DFT results

crystal; symmetry; system; theory; remark; clamped-ion dielectric permittivity ε(∞); expt.
antifluorite Mg2Si; -; structure relaxed with r2SCAN+D4; r²SCAN; -; 12.7; electronic permittivity 13.3 (300 K, quoted from Madelung's handbook)
CdCl2-type CoCl2; R-3m; structure relaxed with r2SCAN+D4; HSE06; on the structure from r²SCAN+D4; 3.39; -